{"formula": "cotunnite-type tin(II) chloride", "sg": "Pnma, #62", "case": "Al at the Sn position (Al(Sn)), 1-in-8 replacement", "expt.": "undoped SnCl2 (Pnma): band gap = 3.9 eV", "xc": "TPSS", "calculated largest gap near E_F [eV]": 1.709, "calculated energy gap between occupied and unoccupied states [eV]": 0.437}
{"formula": "monoclinic CuInGeO4", "sg": "Cc, #9", "xc": "r2SCAN+rVV10", "calculated largest gap near E_F [eV]": 0.367, "calculated energy gap between occupied and unoccupied states [eV]": 0.367}
{"formula": "Ba2InSbSe5", "sg": "P21", "case": "Al substituting for In, 16.7% Al", "expt.": "undoped Ba2InSbSe5 (Cmc21): optical gap = 1.92 eV (at an unstated temperature)", "xc": "HSE06 hybrid DFT", "calculated largest gap near E_F [eV]": 1.506, "calculated energy gap between occupied and unoccupied states [eV]": 1.506}
{"formula": "monoclinic Li2PbSnS2Se2", "sg": "C2, #5", "xc": "HSE06 hybrid DFT", "calculated largest gap near E_F [eV]": 2.578, "calculated energy gap between occupied and unoccupied states [eV]": 2.578}
{"formula": "tetragonal Ag2CdGeTe4", "sg": "I-42m, #121", "xc": "HSE06 hybrid DFT", "calculated largest gap near E_F [eV]": 0.572, "calculated energy gap between occupied and unoccupied states [eV]": 0.572}
{"formula": "HfTiSnS6", "case": "neutral missing Ti atom (v(Ti)) in a sheet, 36-site supercell", "xc": "r2SCAN meta-GGA", "calculated largest gap near E_F [eV]": 0.899, "calculated energy gap between occupied and unoccupied states [eV]": 0.899}
{"formula": "orthorhombic SrMgH4", "sg": "Cmc21, #36", "xc": "HSE06 hybrid DFT", "calculated largest gap near E_F [eV]": 3.712, "calculated energy gap between occupied and unoccupied states [eV]": 3.712}
{"formula": "rhombohedral Al7P4Sb3", "sg": "R3, #146", "case": "Te at the Sb position (Te(Sb)), 1-in-12 replacement", "xc": "optPBE-vdW", "calculated largest gap near E_F [eV]": 1.355, "calculated energy gap between occupied and unoccupied states [eV]": 0.000}
{"formula": "monoclinic Hg2Zn4SeTe5", "sg": "Cm, #8", "case": "Al at the Hg position (Al(Hg)) (next to 2 Se and 2 Te), 1-in-6 replacement", "xc": "r2SCAN meta-GGA", "calculated largest gap near E_F [eV]": 0.725, "calculated energy gap between occupied and unoccupied states [eV]": 0.000}
{"formula": "monoclinic ordered Ga3.5Al0.5N3P", "sg": "Pm, #6", "case": "neutral missing Ga atom (v(Ga)) (site 4 of 5), 32-site supercell", "xc": "HISS", "calculated largest gap near E_F [eV]": 0.919, "calculated energy gap between occupied and unoccupied states [eV]": 0.463, "total spin moment m_s of the cell [μ_B]": 1, "maximum spin magnetic moment on a single atom [μ_B]": 0.672}
{"formula": "sanmartinite (zinc tungsten oxide)", "xc": "r2SCAN0", "calculated largest gap near E_F [eV]": 5.633, "calculated energy gap between occupied and unoccupied states [eV]": 5.633}
{"formula": "triclinic InPS2Se2", "sg": "P1, #1", "xc": "HSE06 hybrid DFT", "calculated largest gap near E_F [eV]": 2.902, "calculated energy gap between occupied and unoccupied states [eV]": 2.902}
{"formula": "Ca3Mg2Cu2P4", "sg": "P-3m1", "case": "neutral P vacancy (7-fold site), 33-atom cell", "xc": "B1WC", "calculated largest gap near E_F [eV]": 0.536, "calculated energy gap between occupied and unoccupied states [eV]": 0.000}
{"formula": "B4C", "sg": "Cm", "case": "As substituting for C (site 1 of 3), 1 in 12", "expt.": "undoped B4C (R-3m): band gap = 2.09 eV (optical measurements)", "xc": "DFT (PBEsol)", "calculated largest gap near E_F [eV]": 2.647, "calculated energy gap between occupied and unoccupied states [eV]": 0.000}
{"formula": "triclinic ordered In0.125Ga0.375Al0.5N", "sg": "P1, #1", "case": "neutral antisite Al on the Ga sublattice (Al(Ga)) (site 2 of 3), 32-site supercell", "xc": "HSE06 hybrid DFT", "calculated largest gap near E_F [eV]": 3.281, "calculated energy gap between occupied and unoccupied states [eV]": 3.281}
{"formula": "hexagonal Pb7F12Cl2", "sg": "P-6, #174", "xc": "HSE06 hybrid DFT", "calculated largest gap near E_F [eV]": 5.373, "calculated energy gap between occupied and unoccupied states [eV]": 5.373}
{"formula": "monoclinic NbV3O10", "sg": "Pm, #6", "case": "Ta at the vanadium position (Ta(V)) (site 1 of 3), dopant: Ta, 16.7%", "xc": "HISS", "calculated largest gap near E_F [eV]": 3.870, "calculated energy gap between occupied and unoccupied states [eV]": 3.870}
{"formula": "Cs4Ti3S14", "sg": "C2/c", "case": "Hf substituting for Ti (8-fold site), 1 in 6", "xc": "TPSSh", "calculated largest gap near E_F [eV]": 2.100, "calculated energy gap between occupied and unoccupied states [eV]": 2.100}
{"formula": "orthorhombic Zn7Se6Te", "sg": "Imm2, #44", "case": "neutral missing Se atom (v(Se)) (site 3 of 3), 28-site supercell", "xc": "HSE06 hybrid DFT", "calculated largest gap near E_F [eV]": 1.977, "calculated energy gap between occupied and unoccupied states [eV]": 1.977}
{"formula": "monoclinic BaP3", "sg": "C2/m, #12", "case": "As at the P position (As(P)) (3-fold site), 1-in-24 replacement", "xc": "DD-r2SCANH", "calculated largest gap near E_F [eV]": 1.335, "calculated energy gap between occupied and unoccupied states [eV]": 1.335}
{"formula": "triclinic Se2S", "sg": "P1, #1", "xc": "DFT-LDA", "calculated largest gap near E_F [eV]": 1.027, "calculated energy gap between occupied and unoccupied states [eV]": 1.027}
{"formula": "InGa4BP6", "sg": "P3m1", "xc": "HSE06 hybrid DFT", "calculated largest gap near E_F [eV]": 0.957, "calculated energy gap between occupied and unoccupied states [eV]": 0.957}
{"formula": "orthorhombic ordered ZnSe0.75Te0.25", "sg": "Amm2, #38", "case": "neutral missing Zn atom (v(Zn)) (next to 3 Se and 1 Te), 32-site supercell", "xc": "HSE06 hybrid DFT", "remark": "doubtful: a hybrid seldom loses a moment, so this one has probably kept a false state from its start", "calculated largest gap near E_F [eV]": 1.730, "calculated energy gap between occupied and unoccupied states [eV]": 0.000, "total spin moment m_s of the cell [μ_B]": 0.000, "maximum spin magnetic moment on a single atom [μ_B]": 0.086}
{"formula": "monoclinic Li2ZnGeS4", "sg": "Pc, #7", "case": "Ga at the Ge position (Ga(Ge)), 1-in-4 replacement", "expt.": "undoped Li2ZnGeS4 (β, monoclinic, Pc): band gap = 3.49 eV", "xc": "HSE06 hybrid DFT", "calculated largest gap near E_F [eV]": 3.719, "calculated energy gap between occupied and unoccupied states [eV]": 0.000}
{"formula": "CdZn6O7", "sg": "Imm2", "case": "neutral O vacancy (site 3 of 4), 28-atom cell", "xc": "DFT-LDA", "calculated largest gap near E_F [eV]": 0.669, "calculated energy gap between occupied and unoccupied states [eV]": 0.669}
{"formula": "Cs4KLiFe2F12", "sg": "R-3m", "xc": "DSH", "calculated largest gap near E_F [eV]": 11.14, "calculated energy gap between occupied and unoccupied states [eV]": 11.14, "maximum spin magnetic moment on a single atom [μ_B]": 4.458}
{"formula": "trigonal ordered WS0.5Se1.5", "sg": "P3m1, #156", "case": "Cr at the W position (Cr(W)) (site 4 of 4), 1-in-12 replacement", "xc": "HISS", "calculated largest gap near E_F [eV]": 1.232, "calculated energy gap between occupied and unoccupied states [eV]": 1.232}
{"formula": "rhombohedral dilithium chromate", "sg": "R-3, #148", "case": "N at the O position (N(O)) (site 3 of 4), 1-in-24 replacement", "xc": "HSE06 hybrid DFT", "calculated largest gap near E_F [eV]": 2.185, "calculated energy gap between occupied and unoccupied states [eV]": 2.185, "total spin moment m_s of the cell [μ_B]": 1, "maximum spin magnetic moment on a single atom [μ_B]": 0.594}
{"formula": "Ca2MnBr6", "case": "neutral missing Ca atom (v(Ca)) in a sheet, 27-site supercell", "xc": "HSE06 hybrid DFT", "calculated largest gap near E_F [eV]": 2.326, "calculated energy gap between occupied and unoccupied states [eV]": 1.395, "total spin moment m_s of the cell [μ_B]": 13, "maximum spin magnetic moment on a single atom [μ_B]": 4.614}
{"formula": "monoclinic CdGa2Se2Te2", "sg": "C2, #5", "case": "neutral antisite Te on the Se sublattice (Te(Se)), 35-site supercell", "xc": "M06-SX", "calculated largest gap near E_F [eV]": 2.164, "calculated energy gap between occupied and unoccupied states [eV]": 2.164}
{"formula": "KCrC4H4O10", "sg": "C2/m", "case": "neutral O vacancy (site 2 of 3), 40-atom cell", "xc": "r2SCAN+rVV10", "calculated largest gap near E_F [eV]": 1.831, "calculated energy gap between occupied and unoccupied states [eV]": 1.831}
{"formula": "orthorhombic Hg3Se2Te", "sg": "Pmm2, #25", "case": "neutral missing Se atom (v(Se)) (site 2 of 3), 24-site supercell", "xc": "HSE06 hybrid DFT", "calculated largest gap near E_F [eV]": 0.298, "calculated energy gap between occupied and unoccupied states [eV]": 0.298}